- inverse Heusler Mn2RuSn, biaxially strained by -1.5% in the (111) plane: HISS computed band gap 0.00 eV
- Hf2N2O in I4/mmm: PBEsol+U computed band gap 1.83 eV
- Ca2AuSb in P4/mmm: HSE computed band gap 0.00 eV
- SnGeO4 in Pmmm, +4.5% uniaxial strain along [100], other dimensions held: GGA-PBEsol (remark: doubtful: the gap is so narrow that the bands may be crossed or inverted) computed band gap 0.09 eV
- PtGe in C2/m, at 2 GPa: LAK computed band gap 0.00 eV [measured: PtGe (B31, Pnma) at ambient pressure: band gap 0 eV (a metal, no gap)]
- BaS3 in P-421m, biaxially strained by +1.5% in the (001) plane: LDA computed band gap 1.21 eV [measured: BaS3 (P-421m): band gap 2.51 eV (nanostructure, diffuse reflectance)]
- Cs2Ca2AsSb in P4mm: DD-RSH-CAM computed band gap 2.57 eV
- Li4PbSb2 in R-3m: DD-r²SCANH computed band gap 1.06 eV
- GaAlN2 in P4/mmm, biaxially strained by -2% in the (100) plane: r²SCAN computed band gap 1.93 eV
- TiS2 in P63mc, biaxially strained by +2.4% in the (0001) plane: OFR2 computed band gap 0.33 eV [measured: unstrained TiS2 (C6 (CdI2 type), P-3m1): optical gap 0.7 eV (298 K, near-stoichiometric, slightly Ti-rich)]
- AgZnSO4F in C2/c: CAM-B3LYP computed band gap 7.79 eV
- SrCa2P2 in P-3m1: LDA computed band gap 1.55 eV
- MoRu3 in P63/mmc: PBEsol+DMFT computed band gap 0.00 eV
- NbOBr2I in C2/m: HSE06+D3(BJ) computed band gap 1.62 eV
- Sn3SSe5 in R3, under +2.4% shear between [1-100] and [11-20]: GW (G0W0 from HSE06) computed band gap 1.54 eV [measured: unstrained Sn3SSe5 (alloy, P-3m1): optical gap 1.41 eV (300 K, piezoreflectance)]
- KCaAs in P4/nmm: DSH computed band gap 2.59 eV